Benchmark for Ta3As (C2/c)

Volume
- experiment: 17.00 Å³/atom (diffraction)
- calculated, r2SCAN meta-GGA: 17.12 Å³/atom